DFT results

W$_9$Si$_{18}$N$_{36}$F (space group P3m1, no. 156) by r2SCAN => formation energy from the elements -1.1 eV per atom
TaNb$_3$Ir$_5$Ga (space group P2/m, no. 10) by LDA => formation energy from the elements -0.5 eV per atom
CaHgO$_2$ (space group R$\bar{3}$m, no. 166) by HSEsol => formation energy from the elements -1.8 eV per atom
Sc7In3S12 (space group Cm) by r2SCAN+rVV10 => formation energy from the elements -1.8 eV per atom
Ag$_{14}$RhI$_3$F$_{12}$ (space group C2/m, no. 12) by r2SCANh => formation energy from the elements -1.0 eV per atom
Co2Ni3Be4Si2 (space group Immm) by r2SCAN => formation energy from the elements -0.4 eV per atom
Ta$_3$Ag$_2$Au$_2$ (space group I4/mmm, no. 139) by r2SCAN => formation energy from the elements -0.1 eV per atom
Mg$_5$Bi$_2$Te$_2$ (space group P$\bar{4}$m2, no. 115) by r2SCAN+rVV10 => formation energy from the elements -0.6 eV per atom
GaTiF$_7$ (space group P3$_1$21, no. 152) by r2SCAN => formation energy from the elements -3.3 eV per atom
UO$_2$(SO$_4$) (space group C2/c, no. 15) by r2SCAN+rVV10 => formation energy from the elements -2.3 eV per atom [expt.: UO2(SO4) (β, P21/c): formation enthalpy -1845.1 kJ/mol, or -2.3904 eV/atom (298.15 K, solution calorimetry)]
Ni$_8$OSe$_{15}$ (space group Cm, no. 8) by r2SCAN => formation energy from the elements -0.3 eV per atom
VTcSi$_4$ (space group Cmmm, no. 65) by r2SCAN => formation energy from the elements -0.5 eV per atom
Li$_{18}$ScHf$_3$Zr$_5$N$_{17}$ (space group P1, no. 1) by r2SCAN => formation energy from the elements -1.3 eV per atom
Ba$_2$As$_2$O$_7$ (space group P$\bar{1}$, no. 2) by HSE06 => formation energy from the elements -2.2 eV per atom
Sr$_3$Ca$_3$CuNi$_4$O$_{15}$ (space group R3, no. 146) by r2SCAN => formation energy from the elements -2.0 eV per atom
CsCl-type LaZn by r2SCAN => formation energy from the elements -0.3 eV per atom [expt.: formation enthalpy -60 kJ/mol (give or take 0.053, at 298 K, by solution calorimetry in tin)]